Within AM05, trigonal Ga3P2Sb (P3m1, no. 156) is found to have an E_form of -0.24 eV/atom.
Within DFT (LDA), rhombohedral GaInAsBi (R3m, no. 160) is found to have an E_form of -0.09 eV/atom.
TaW3 (Cmmm) was studied in DFT-PBEsol, where its E_form equals -0.06 eV/atom.
orthorhombic FeAuNi2 (Pmma, no. 51) was studied in revPBE, where its E_form equals 0.05 eV/atom.
Within DFT-PBEsol, orthorhombic Ta3CB2 (Amm2, no. 38) is found to have an E_form of -0.38 eV/atom.
Within DFT-PBEsol, MoSnS3Se (Pm) (remark: doubtful: it includes the strain energy of another functional's geometry) is found to have an E_form of -0.33 eV/atom.
hexagonal C3Si (P6_3mc, no. 186) was studied in DFT-PBE, where its E_form equals 0.43 eV/atom.
Sc2GaAlO6 (R3) was studied in DFT (LDA) (remark: doubtful: it includes the strain energy of another functional's geometry), where its E_form equals -3.30 eV/atom.
monoclinic CaZn3O4 (Pm, no. 6) was studied in DFT-PBE, where its E_form equals -1.76 eV/atom.
Within PBE+D3(BJ), Hg2ZnTe3 (P3m1) is found to have an E_form of -0.19 eV/atom.
monoclinic PbSnO2 (P2_1/m, no. 11) was studied in DFT (LDA), where its E_form equals -1.42 eV/atom.
cubic ruthenium monosilicide (F-43m, no. 216) was studied in DFT-r2SCAN, where its E_form equals 0.26 eV/atom. As measured, RuSi (phase not stated) has a formation enthalpy of -84.5 kJ/mol (298 K).
monoclinic Pb4SnTe5 (C2/m, no. 12) was studied in MACE-MPA-0 (machine-learned potential), where its E_form equals -0.41 eV/atom.
Within DFT-r2SCAN, YHfFe4 (F-43m) (remark: doubtful: it includes the strain energy of another functional's geometry) is found to have an E_form of -0.06 eV/atom.
LiAg2Tl (I4/mmm) was studied in DFT-PBEsol (remark: doubtful: it includes the strain energy of another functional's geometry), where its E_form equals -0.09 eV/atom.
Within r²SCAN+D3(BJ), WMoS4 (P-3m1) is found to have an E_form of -1.03 eV/atom.
monoclinic Li5ZrP3 (C2/c, no. 15) was studied in DFT (LDA) (remark: doubtful: it includes the strain energy of another functional's geometry), where its E_form equals -0.81 eV/atom.
Within DFT-PBE, A15 V3Ge (Pm-3n, no. 223) is found to have an E_form of -0.34 eV/atom. Experimentally, it has a formation enthalpy of -141.2 kJ/mol, or -0.3659 eV/atom (cubic, 298 K).
rhombohedral Y4CdAs4S (R3m, no. 160) was studied in DFT-PBE, where its E_form equals -0.95 eV/atom.
Within WC, rhombohedral LaCuSbCl (R3m, no. 160) (remark: doubtful: it includes the strain energy of another functional's geometry) is found to have an E_form of -0.57 eV/atom.
PbSi3C2Ge2 (Cm) was studied in LAK (remark: doubtful: it includes the strain energy of another functional's geometry), where its E_form equals 0.40 eV/atom.
LiBiO3 (R-3c) was studied in DFT-PBE, where its E_form equals -1.18 eV/atom.
Within r²SCAN+rVV10, cubic CeLaRu4 (F-43m, no. 216) (remark: doubtful: it includes the strain energy of another functional's geometry) is found to have an E_form of -0.18 eV/atom.
Within DFT (LDA), monoclinic SnSiGeO6 (P2, no. 3) is found to have an E_form of -2.15 eV/atom.
rhombohedral SnBiSbSe4 (R3m, no. 160) was studied in WC (remark: doubtful: it includes the strain energy of another functional's geometry), where its E_form equals -0.16 eV/atom.
Within PW91, rhombohedral TiW (R-3m, no. 166) (remark: doubtful: it includes the strain energy of another functional's geometry) is found to have an E_form of 0.25 eV/atom.
Ta3Mo2CrN6 (P3m1) was studied in DFT-PBE (remark: doubtful: it includes the strain energy of another functional's geometry), where its E_form equals -0.66 eV/atom.
Within SCAN, LiICl2 (R-3m) is found to have an E_form of -0.95 eV/atom.
cubic HgAg6Cl8 (Fm-3m, no. 225) was studied in DFT-PBEsol, where its E_form equals -0.46 eV/atom.
monoclinic CsLiH2O2 (Pm, no. 6) was studied in r²SCAN+D3(BJ) (remark: doubtful: it includes the strain energy of another functional's geometry), where its E_form equals -1.49 eV/atom.
Within PET-MAD-S 1.6 (machine-learned potential), monoclinic HfSnS2Se2 (Pm, no. 6) (remark: doubtful: it includes the strain energy of another functional's geometry) is found to have an E_form of -1.03 eV/atom.
monoclinic lithium tantalate (C2/c, no. 15) was studied in DFT-PBE, where its E_form equals -2.68 eV/atom. When LiTaO3 (rhombohedral, R3c) is measured, the formation enthalpy is -1416 kJ/mol (powder, 298 K, oxide melt solution calorimetry with thermochemical cycle).